La2N2Pd in I4/mmm, no. 139 was studied in r2SCAN, where its bulk elastic modulus equals 116 GPa.
Within MACE-MPA-0 (machine-learned potential), AuORb in I4/mmm, no. 139 is found to have an E_form of -0.93 eV atom⁻¹.
The point defect Ti_Cr (8-fold site) in Cr4Te8V in P-3m1, no. 164 (1 of 8 replaced) was studied in HSE06, where its DOS near EF (about ±0.4 eV) equals 0.237 states/eV per atom, its spin polarization around the Fermi energy equals 47.86 %, its net magnetic moment of the simulation cell (spin only) equals 24.7 μ_B and its highest spin moment of any atom equals 3.638 μ_B.
Pb3Se4 in C2/m was studied in rVV10, where its volume per atom equals 31.2 Å³ per atom.
A neutral Ne interstitial in CsScHgF6 in P312 (27-atom cell, from the pure elements) was studied in r2SCAN, where its defect formation enthalpy ΔHf equals 0.00 eV.
Within HSE06, the (010) surface of Bi3AsTe3 in P21/m (10.8 Å film) is found to have a work function φ of 4.61 eV.
Within HSE06+D3, In2Po5 in C2/m, no. 12 is found to have a mean interlayer distance of 6.862 Å.
A (111)-oriented surface of Ba2H6Os in Fm-3m, no. 225 (9.2-Å-thick slab) was studied in HSE06, where its calculated VBM–CBM gap equals 2.40 eV.
The point defect N_i^{×} in PdPt2V in P4/mmm, no. 123 (supercell of 32 atoms) was studied in r2SCAN, where its DOS near EF (about ±0.4 eV) equals 0.878 states/eV per atom, its spin polarization around the Fermi energy equals 51.48 %, its net magnetic moment of the simulation cell (spin only) equals 12.2 μ_B and its highest spin moment of any atom equals 1.724 μ_B.
The point defect Ir_Zn^{×} in IrSr2Zn in R3m, no. 160 (supercell of 28 atoms) was studied in SG4, where its DOS near EF (about ±0.4 eV) equals 0.643 states/eV per atom.
Within N12, the point defect P_Te (site 1 of 3) in ordered HgSe0.5Te0.5 in P3m1, no. 156 (1 of 9 replaced) is found to have a calculated energy separation between the highest filled and lowest empty states of 0.000 eV.
The point defect V_B^{×} in AlBIn2Sb4 in P1, no. 1 (supercell of 32 atoms) was studied in r2SCAN, where its DOS near EF (about ±0.4 eV) equals 0.154 states/eV per atom.
A (100)-oriented surface of MgSb2Sn2 in Cmc21, no. 36 (4.7-Å-thick slab) was studied in LDA (remark: doubtful: it includes the strain energy of another functional's geometry), where its surface formation energy equals 0.46 J m-2.
The point defect Au_Rh in MnRhSi in Pnma, no. 62 (1 of 8 replaced) was studied in r2SCAN, where its unit-cell edge length a equals 6.194 Å, its unit-cell edge length b equals 3.790 Å, its cell parameter along the c axis equals 7.210 Å, its mean dopant-site bond length (CN = 4) equals 2.487 Å and its ΔV/V (per-atom volumes) equals 1.376 %.
Within DD-r2SCANH, the point defect S_Te^{×} (site 2 of 3) in ordered GaTe0.375Se0.5S0.125 in Pm, no. 6 (supercell of 32 atoms) is found to have a calculated widest DOS gap near the Fermi level EF of 1.759 eV and a calculated energy separation between the highest filled and lowest empty states of 1.759 eV.
Mn3Ru3V2 in R3m, no. 160 was studied in AM05 (remark: doubtful), where its DOS near EF (about ±0.4 eV) equals 0.906 states/eV per atom, its spin polarization around the Fermi energy equals 43.56 % and its highest spin moment of any atom equals 3.211 μ_B.
Within PBEsol, a (100)-oriented surface of PtV7 in I4/mmm, no. 139 (6.3-Å-thick slab) is found to have a work function φ of 4.79 eV.
Experimentally, AlCuNi2 (alloy, Pm-3m) has a formation enthalpy of -155.6 kJ/mol (high-temperature direct reaction calorimetry). AlCuNi2 in I4/mmm, no. 139 was studied in MACE-MPA-0 (machine-learned potential), where its E_form equals -0.38 eV atom⁻¹.
Within MS1, a (001)-oriented surface of NZr2 in I41/amd, no. 141 (11.9-Å-thick slab) is found to have a DOS near EF (about ±0.2 eV) of 0.488 states/eV per atom.
Within HSE06, Na2Li2HfO4 in P-1 is found to have a calculated VBM–CBM gap of 4.92 eV.
AgK2Li3O8V2 in P-4, no. 81 was studied in optB88-vdW (remark: doubtful: it includes the strain energy of another functional's geometry), where its mixing enthalpy with respect to I-42m KAg2VO4 and I-42m KLi2VO4 equals -4.016 meV/atom.
Within r2SCAN, the (001) surface of LaAuIn in Pnma (12.3 Å film) is found to have a work function φ of 3.01 eV.
Within OFR2, the point defect In_Ga (site 1 of 2) in Cu11Ga3 in Pm, no. 6 (1 of 6 replaced) is found to have a DOS near EF (about ±0.4 eV) of 0.302 states/eV per atom.
Within HSE06, a (100)-oriented surface of B2Ba2CaS6 in C2/m, no. 12 (5.0-Å-thick slab) is found to have a mean nearest-neighbor separation of 2.131 Å, a film thickness t from the outermost nuclear positions of 4.876 Å and a shortest interatomic contact of 1.778 Å.
A neutral Si vacancy in Ge11Si in C2 (48-atom cell, Si-rich) was studied in rev-vdW-DF2 (remark: doubtful: it includes the strain energy of another functional's geometry), where its defect formation enthalpy ΔHf equals 1.21 eV.
Within HSE06, the (110) surface of Ba2CdAsBi in Cmc21 (4.6 Å film) is found to have a mean nearest-neighbor separation of 2.865 Å, a film thickness t from the outermost nuclear positions of 4.293 Å and a shortest interatomic contact of 2.596 Å.
Within LDA, BeMgGe2N4 in Ama2 (remark: doubtful: it includes the strain energy of another functional's geometry) is found to have an E_form of -0.75 eV atom⁻¹.
Within MACE-MPA-0 (machine-learned potential), Al3CoSc2 in P63/mmc, no. 194 is found to have a minimum optical phonon frequency ω_min at the Γ point (imaginary modes negative) of 72.62 1/cm.
Within r2SCAN+rVV10, the point defect V_Sc^{×} (16-fold site) in Ni7P4Sc3 in C2/m, no. 12 (28-atom supercell, referenced to the pure elements) is found to have a defect formation enthalpy ΔHf of 4.18 eV.
Within HSE06, the point defect V_O^{×} in AlCOY in P63mc, no. 186 (32-atom supercell, referenced to the pure elements) (remark: doubtful: it includes the strain energy of another functional's geometry) is found to have a defect formation enthalpy ΔHf of 6.26 eV.
Within MACE-MPA-0 (machine-learned potential), Pt3V2Zn in P4/mmm, no. 123 (remark: without LO-TO splitting) is found to have a highest Γ-point phonon frequency of 256 1/cm.
The (110) surface of MgNi2Al in P4/mmm (6.1 Å film) was studied in mBEEF (remark: doubtful: it includes the strain energy of another functional's geometry), where its surface formation energy equals 1.62 J m-2.